Q: What does hybrid DFT (HSE06) give for orthorhombic LaScSe₃ (Pnma)?
A: The theoretical smallest direct gap is 2.26 eV.

Task: estimate the hybrid DFT (HSE06) result for RbNaZnO2 (C2/c).
Answer: theoretical smallest direct gap 3.44 eV

Task: estimate the r²SCAN+rVV10 result for monoclinic MnBrCl (C2/m).
Answer: theoretical smallest direct gap 2.75 eV

Task: estimate the hybrid DFT (HSE06) result for monoclinic sodium zirconate (Na₂ZrO₃) (C2/m).
Answer: theoretical smallest direct gap 6.14 eV

Q: What does hybrid DFT (HSE06) give for orthorhombic Rb₂PbTe₂ (Pnma)?
A: The theoretical smallest direct gap is 1.54 eV.

Q: What does hybrid DFT (HSE06) give for Nb3Ru2CuSn3 (Imm2)?
A: The theoretical smallest direct gap is 0.98 eV.

Q: What does hybrid DFT (HSE06) give for KInO2 (R-3m)?
A: The theoretical smallest direct gap is 3.82 eV.

Q: What does r²SCAN+rVV10 give for SrPbF4 (P4/nmm)?
A: The theoretical smallest direct gap is 5.36 eV.

Task: estimate the hybrid DFT (HSE06) result for AuThN (R-3m).
Answer: theoretical smallest direct gap 1.34 eV

Q: What does hybrid DFT (HSE06) give for orthorhombic Zn₄SiPo₆ (C222)?
A: The theoretical smallest direct gap is 0.80 eV.

Q: What does hybrid DFT (HSE06) give for diamond-cubic Ge (Fd-3m)?
A: The theoretical smallest direct gap is 0.88 eV.

Task: estimate the hybrid DFT (HSE06) result for orthorhombic TlBiO₂Cl₂ (Pmma).
Answer: theoretical smallest direct gap 2.20 eV

Task: estimate the hybrid DFT (HSE06) result for monoclinic RaBeSe₂ (C2/m).
Answer: theoretical smallest direct gap 3.41 eV

Q: What does hybrid DFT (HSE06) give for AuOF (P212121)?
A: The theoretical smallest direct gap is 2.68 eV.

Q: What does hybrid DFT (HSE06) give for orthorhombic Tl₂TiO₃ (Cmcm)?
A: The theoretical smallest direct gap is 1.67 eV.

Task: estimate the hybrid DFT (HSE06) result for orthorhombic ordered Sn₀.₅Si₀.₅O₂ (Cmcm).
Answer: theoretical smallest direct gap 3.95 eV

Q: What does HSE06+D3 give for tetragonal KLiNb₂O₆ (P4mm)?
A: The theoretical smallest direct gap is 3.35 eV, the crystallographic density Dx is 4.39 g/cm³ and the decomposition energy (negative if stable) is 53 meV per atom.

Task: estimate the hybrid DFT (HSE06) result for Cs2Nb2B2O9 (Cm).
Answer: theoretical smallest direct gap 5.13 eV

Task: estimate the hybrid DFT (HSE06) result for tetragonal Hg₄SiO₄ (I4₁/a).
Answer: theoretical smallest direct gap 1.86 eV

Q: What does hybrid DFT (HSE06) give for delafossite CuAlO2 (R-3m)?
A: The theoretical smallest direct gap is 3.96 eV.

Q: What does hybrid DFT (HSE06) give for cubic As₄XeKrO₆ (F4̄3m)?
A: The theoretical smallest direct gap is 5.19 eV.

Task: estimate the r²SCAN+U result for orthorhombic BaNiO₂ (Cmcm).
Answer: theoretical smallest direct gap 1.71 eV

Task: estimate the hybrid DFT (HSE06) result for tetragonal ThSnF₈ (P4bm).
Answer: theoretical smallest direct gap 4.18 eV

Task: estimate the hybrid DFT (HSE06) result for tetragonal BaO2 (I4/mmm).
Answer: theoretical smallest direct gap 3.82 eV

Task: estimate the hybrid DFT (HSE06) result for tetragonal lithium hydroxide (LiOH) (P4/nmm).
Answer: theoretical smallest direct gap 6.13 eV

Measurements on Na2SnO3 (C2/c) find a band gap of 4.2 eV (powder, diffuse reflectance at room temperature).
Task: estimate the hybrid DFT (HSE06) result for monoclinic sodium stannate (Na₂SnO₃) (C2/c).
Answer: theoretical smallest direct gap 4.43 eV and theoretical Eg (with SOC) 4.39 eV

Q: What does DFT-LDA give for tetragonal cadmium metaphosphate (CdP₂O₆) (I4̄)?
A: The theoretical smallest direct gap is 4.17 eV.

Q: What does hybrid DFT (HSE06) give for orthorhombic Ba₃AlP₃ (Cmce)?
A: The theoretical smallest direct gap is 1.36 eV.

Task: estimate the hybrid DFT (HSE06) result for MgHgO2 (P63/mmc).
Answer: theoretical smallest direct gap 3.42 eV

Task: estimate the hybrid DFT (HSE06) result for tetragonal CdTh(AsO₄)₂ (I4̄m2).
Answer: theoretical smallest direct gap 5.19 eV

Q: What does hybrid DFT (HSE06) give for orthorhombic CaPoO₃ (Pnma)?
A: The theoretical smallest direct gap is 1.77 eV.

Q: What does hybrid DFT (HSE06) give for hexagonal BiCuSe₂ (P6₃mc)?
A: The theoretical smallest direct gap is 0.75 eV.